Simulation summary

MoS3 (space group Imma) by DFT (PBEsol) => calculated E_gap 0.00 eV
NiCaO2 (space group P4/mmm, no. 123), at 4 GPa by SevenNet-l3i5 (machine-learned potential) => atomic volume 11.3 A^3/atom
Y8C2BiPb3 (space group Amm2, no. 38), +0.8% biaxial strain in the (001) plane by DFT (PBEsol) => density of states N(E) averaged over approximately EF ± 0.4 eV 0.448 states/eV per atom, E(ε) − E(0) 1.651 meV/atom, average in-plane stress (tensile positive) 1.281 GPa
cubic scandium mononitride, +0.5% biaxial strain in the (001) plane by DFT (PBEsol) => minimum optical phonon frequency ω_min at the Γ point (imaginary modes negative) 287.1 cm⁻¹
C12H32N2S9 (space group C2, no. 5) by SevenNet-0+D3(BJ) (machine-learned potential) (remark: without LO-TO splitting) => top zone-centre optical mode 3198 cm⁻¹
Ge3Si6C (space group R3m, no. 160), +1% biaxial strain in the (0001) plane by PET-OMAD-S (machine-learned potential) => E(ε) − E(0) 2.051 meV/atom, average in-plane stress (tensile positive) 1.757 GPa
C4H10N2O4 (space group P2_12_12_1, no. 19), -1% biaxial strain in the (001) plane by r2SCAN+D3(BJ)-ATM => atomic volume 7.7 A^3/atom [observed: unstrained C4H10N2O4 (P212121): volume 8.11 Å³/atom (diffraction)]
Ga2Hf5C3 (space group R-3m, no. 166), -1.6% biaxial strain in the (10-10) plane by DFT (PBEsol) => atomic volume 14.8 A^3/atom